Simulation summary

* MgCd4O5 in I4/mmm, #139: GGA-PBEsol calculated energy gap 0.00 eV
* Ni2PdSn4 in C2/m, #12: HSE calculated energy gap 0.00 eV
* orthorhombic CsAgCl2, (001) slab, 5.5 Å film: HSE calculated energy gap 4.27 eV; vs observed: CsAgCl2 (Cmcm): optical gap = 4.38 eV (powder, indirect, microcrystals grown with NaCl additive (Na/Ag = 0.5), Tauc plot)
* Ag7Cu3 in P4mm, #99, (110) slab, 4.0 Å film: HSE calculated energy gap 0.00 eV
* aluminum antimonide in P42/mnm, #136, (001) slab, 10.9 Å film: HSE calculated energy gap 1.24 eV; vs observed: bulk AlSb (cubic, F-43m): band gap = 1.62 eV (298 K)
* CdHg3Se3S in R3m: PBE0-1/3 calculated energy gap 1.51 eV
* Ba2Fe3CuGa10 in Cm: r²SCAN calculated energy gap 0.00 eV
* In2Ga3As2Sb3 in Imm2, #44: HISS calculated energy gap 0.58 eV
* CrIr5 in P4/mmm, (110) surface, 3.8 Å film: HISS calculated energy gap 0.00 eV
* ZnGa4As4S in R3m, #160: HISS+SOC calculated energy gap 1.63 eV
* Bi2Sb3GaTe9 in Cm, #8: rVV10 calculated energy gap 0.00 eV
* Sc3PtGa5 in P-62m, #189, (10-10) slab, 11.4 Å film: HSEsol calculated energy gap 0.00 eV
* Ag2CdSiSeTe3 in Cm, #8, (010) slab, 17.5 Å film: HSE calculated energy gap 1.43 eV
* Ba2Au5Ga in I4mm, (100) surface, 16.3 Å film: HSE12 calculated energy gap 0.00 eV
* InGaAlP3 in Cmc21, #36, (110) slab, 3.9 Å film: HISS calculated energy gap 3.29 eV
* YPt2Ga in P63/mmc, #194: HSE calculated energy gap 0.00 eV
* RbAu3Si in R3m, #160, (11-20) slab, 6.8 Å film: HSE calculated energy gap 0.59 eV
* platinum, film with its surfaces parallel to the (111) planes, about 9 Å thick, with Ni for the outermost Pt: HSE calculated energy gap 0.00 eV
* Zn2CdO3 in Cmc21, #36, (110) slab, 10.1 Å film: PBEsol+D3 calculated energy gap 0.92 eV
* zirconium titanate in P21, #4, (001) slab, 5.1 Å film: SCAN calculated energy gap 3.10 eV; vs observed: bulk ZrTiO4 (alloy, Pbcn): band gap = 3.65 eV (diffuse reflectance at room temperature)
* MnCo4 in I4/m, (101) surface, 8.7 Å film: HSE calculated energy gap 0.00 eV
* MoFe4 in I4/m, (101) surface, 7.9 Å film: r2SCAN+rVV10 (remark: doubtful) calculated energy gap 0.00 eV
* YMn2GeSi, film with its surfaces parallel to the (100) planes, about 8 Å thick, with Re for the outermost Mn: HSE calculated energy gap 0.00 eV
* YAgSTe in P21: RS-DDH calculated energy gap 1.40 eV
* AgSnInSe3 in Cmcm, #63, (010) slab, 13.4 Å film: HISS calculated energy gap 1.90 eV
* VW in P4/nmm, (110) surface, 8.7 Å film: HSE calculated energy gap 0.00 eV
* Mn2IrO4 in Cmmm: PBEsol+DMFT calculated energy gap 0.00 eV
* Ga4AlN3P2 in C2, #5: HSE calculated energy gap 2.41 eV
* Hf2TiO6 in P42/mnm, #136, (001) slab, 18.7 Å film: HSE calculated energy gap 4.11 eV
* Mg3CdTi4N8 in P1: GGA-PBEsol calculated energy gap 2.13 eV
* BaPt3As in Cmcm, #63: HSE calculated energy gap 0.00 eV
* Sr3YZn4 in P4/mmm, #123, (110) slab, 5.3 Å film: HSE calculated energy gap 0.00 eV